DFT results

| Compound | Space group | Method | Remark | Result | expt. |
|---|---|---|---|---|---|
| Na₂In₂SiS₆ | Cc, #9 | HSE | - | calculated band gap E_g 3.51 eV | band gap = 3.27 eV (monoclinic) |
| rock-salt MgS | Fm-3m | B3LYP | - | rigidity modulus μ of the isotropic aggregate 51.8 GPa; effective isotropic Young modulus Y 126 GPa; effective isotropic Poisson ratio 0.218; C11 131 GPa; C12 46.3 GPa; C13 46.3 GPa | - |
| ThOSe | P4/nmm, #129 | B3LYP | - | volume per atom 19.8 A^3/atom | volume = 19.10 Å³/atom (diffraction) |
| rhombohedral Bi₂Se₃ | - | r²SCAN+D3 | - | C33 34.5 GPa; C44 17.4 GPa; C66 30.5 GPa | - |
| Zr2Ga | I4/mcm | r²SCAN | - | volume per atom 20.3 A^3/atom | volume = 20.39 Å³/atom (diffraction) |
| MnPS3 | C2/m | r²SCAN+D4 | - | enthalpy of formation -0.69 eV atom⁻¹ | - |
| perovskite KTaO₃ | - | BLYP | of the electrons alone, at long wavelengths | refractive index n 2.32; refractive index anisotropy (Δn) 0.000 | refractive index = 2.216 (single crystal) |
| antifluorite Li2S | Fm-3m | r²SCAN+D4 | - | enthalpy of formation -1.52 eV atom⁻¹ | formation enthalpy = -446.9 kJ/mol (cubic, 298 K) |
| YPtSb | F-43m | GGA-PBEsol | - | length of lattice vector a 6.529 Å | a = 6.538 Å (polycrystal, powder X-ray diffraction at room temperature) |
| Heusler Ni2HfAl | Fm-3m | optB88-vdW | - | volume per atom 14.0 A^3/atom | - |
| hexagonal FeGe | P6/mmm, #191 | r²SCAN | - | lattice parameter c 4.084 Å | a = 4.995, c = 4.053 Å (hexagonal B35 (CoSn-type) kagome, undistorted 1x1x1, single crystal, 300 K, single-crystal X-ray diffraction) |
| pyrochlore Y2Ti2O7 | Fd-3m | r²SCAN+D4 | - | highest Γ-point phonon frequency including LO-TO splitting 791 cm-1 | - |
| rhenium oxide Re₂O₇ | P2₁2₁2₁, #19 | GGA-PBE | it relaxed far from the starting structure | length of lattice vector a 5.629 Å; b-axis lattice constant 13.134 Å; lattice parameter c 16.638 Å | a = 5.448, b = 12.508, c = 15.196 Å (diffraction, on the paper's own axes) |
| Na₂CdGe₂S₆ | Cc, #9 | r²SCANh | - | calculated lowest direct bandgap 3.47 eV | - |
| fluorite-type SrCl₂ | Fm3̄m, #225 | r²SCAN+D4 | - | compression modulus 39 GPa | bulk modulus = 34.3 GPa (195 K, from ultrasonic pulse-echo elastic constants) |
| ordoñezite (ZnSb₂O₆) | - | r²SCAN | - | enthalpy of formation -1.59 eV atom⁻¹ | - |